r2SCAN+rVV10 gives orthorhombic Li3At2Cl (space group Imm2) a formation energy per atom of -1.44 eV atom⁻¹.
r2SCAN+rVV10 gives Ba3CeScS6 (space group R-3c) a formation energy per atom of -2.46 eV atom⁻¹.
DFT-r2SCAN predicts that tetragonal PdFeHf2 (space group P4/mmm) has a formation energy per atom of -0.41 eV atom⁻¹.
DFT-r2SCAN predicts that cubic Fe3Sb (space group Fm-3m) has a formation energy per atom of 0.15 eV atom⁻¹.
In the lab, LaZn13 (Fm-3c) shows a formation enthalpy of -277 kJ/mol (give or take 0.023, at 298 K, by solution calorimetry in tin). DFT-r2SCAN predicts that LaZn13 (space group Fm-3c) has a formation energy per atom of -0.25 eV atom⁻¹.
DFT-r2SCAN gives hexagonal MnMg14Sb (space group P-6m2) a formation energy per atom of -0.01 eV atom⁻¹.
Measurements on UCsF6 (R-3) find a formation enthalpy of -2739 kJ/mol (298.15 K, solution calorimetry). r2SCAN+U predicts that rhombohedral UCsF6 (space group R-3) has a formation energy per atom of -3.68 eV atom⁻¹.
DFT-r2SCAN predicts that Ag3HfF9 (space group Cc) has a formation energy per atom of -2.32 eV atom⁻¹.
DFT-r2SCAN predicts that Ca5SiO4(AsO4)2 (space group P212121) has a formation energy per atom of -2.80 eV atom⁻¹.
DFT-r2SCAN predicts that hexagonal Ru12Sr2P7 (space group P-6) has a formation energy per atom of -0.66 eV atom⁻¹.
DFT-r2SCAN gives Y6ZnSe3S2 (space group C2/m) a formation energy per atom of -1.86 eV atom⁻¹.
r2SCAN+rVV10 predicts that triclinic C7H7N3O6 (space group P-1) has a formation energy per atom of -0.47 eV atom⁻¹.
DFT-r2SCAN predicts that rhombohedral Ga3Ag4 (space group R-3) has a formation energy per atom of 0.07 eV atom⁻¹.
r2SCAN+U predicts that monoclinic AmCrSr2O6 (space group P21/c) has a formation energy per atom of -2.90 eV atom⁻¹.
r2SCAN+rVV10 predicts that triclinic C10H16Cu3N10Zn (space group P-1) has a formation energy per atom of -0.04 eV atom⁻¹.
DFT-r2SCAN gives tetragonal Fe2MnCrN (space group P4/mmm) a formation energy per atom of -0.14 eV atom⁻¹.